DFT results

AgIn5 (Cmmm), (100) in-plane biaxial strain of +1.6%
functional: r2SCAN
longest distance from Ag to its first shell of neighbours: 3.269 Å
strain normal to the (100) plane: -1.729 %

ZrNiZnSi2 (I-4m2)
functional: HSE06
lowest optical phonon at the zone centre (negative if imaginary): 144.1 cm⁻¹

Zr2TiSe3Te3 (P3m1), at p = 1.5 GPa
functional: LDA
calculated band gap: 0.00 eV

Cs3AgGe4 (Pmmn)
functional: MACE-MPA-0 (machine-learned potential)
lowest optical phonon at the zone centre (negative if imaginary): 17.97 cm⁻¹

InGaSb2 (P3m1)
functional: PET-OMat-S (machine-learned potential)
formation energy: -0.10 eV/atom

Co4PdCu (Cm)
functional: MACE-MPA-0 (machine-learned potential)
remark: without LO-TO splitting
highest zone-center phonon: 245 cm-1

Heusler TiPd2Al (Fm-3m)
functional: RPA@PBEsol
remark: doubtful: it includes the strain energy of another functional's geometry
formation energy: -0.78 eV/atom

C6H5PO3 (P2_1/m), at p = 1 GPa
functional: r²SCAN+D3(BJ)
remark: doubtful
hole mass (harmonic mean over directions): 2.769 m_e

Ta12RhAuSb2 (Pmm2), +0.8% biaxial strain in the (001) plane
functional: r2SCAN
lattice constant a: 5.268 Å
lattice constant b: 5.269 Å
lattice constant c: 10.40 Å
density: 15.61 g/cm³
mean distance to the nearest neighbour: 2.672 Å
shortest distance from Ta to its first shell of neighbours: 2.492 Å

NaAlS2 (P-3m1)
functional: PBEsol
bulk modulus: 63 GPa

TaPd2Al (P6_3/mmc)
functional: PET-OMAD-S (machine-learned potential)
shear modulus (Hill average): 74.24 GPa
Young's modulus (Hill average): 196.8 GPa
elastic constant C11: 285.2 GPa
elastic constant C12: 146.9 GPa
elastic constant C13: 114.7 GPa
elastic constant C33: 370.5 GPa

Ta2FeCu (P4/mmm), keeping the Hf2FeCu lattice
functional: AM05
remark: doubtful
mean Fermi velocity: 2.600 10⁵ m/s

ScMnPt2 (P4/mmm)
functional: WC
formation energy: -0.80 eV/atom

cubic titanium disulphide (Fd-3m), sheared by +2.25% between the [001] and [110] axes
functional: r2SCAN
mean distance to the nearest neighbour: 2.425 Å
shortest distance from Ti to its first shell of neighbours: 2.421 Å
longest distance from Ti to its first shell of neighbours: 2.435 Å

NbMoC2 (P-6m2)
functional: PBEsol
density of states within about 0.4 eV of the Fermi level: 0.512 states/eV per atom
energy relative to the P-62m order: -10.58 meV/atom

NaCd2InS4 (I-42m), keeping the AgCd2InS4 lattice
functional: revM06
calculated band gap: 4.15 eV

Zn6SnSSe6 (R3m)
functional: PBEsol
hole mass (harmonic mean over directions): 0.858 m_e

FeCd2Al3Ga3 (P-62m)
functional: r2SCAN
magnetic moment: 0.15 μB/atom

La2FeRhO6 (R-3)
functional: SCAN
remark: doubtful
electron effective mass: 0.88 m_e

SrLaRu2Ge2 (P4mm)
functional: HSE06
lowest optical phonon at the zone centre (negative if imaginary): 97.50 cm⁻¹

TiNi4Au (F-43m), at p = 7.5 GPa
functional: WC
calculated band gap: 0.00 eV

Hg2Cd4S3Se3 (P3m1), on the lattice of Hg2Zn4S3Se3
functional: HSE06
calculated band gap: 1.24 eV

TeAsBr (C2/m), keeping the TeAsI lattice
functional: rev-vdW-DF2
electron effective mass: 0.27 m_e

chromium(III) nitride (I4/mmm), uniaxially strained by -2% along [100]
functional: PBEsol
volume: 8.4 Å³/atom
measured: unstrained CrN (Fm-3m): volume 8.92 Å³/atom (diffraction)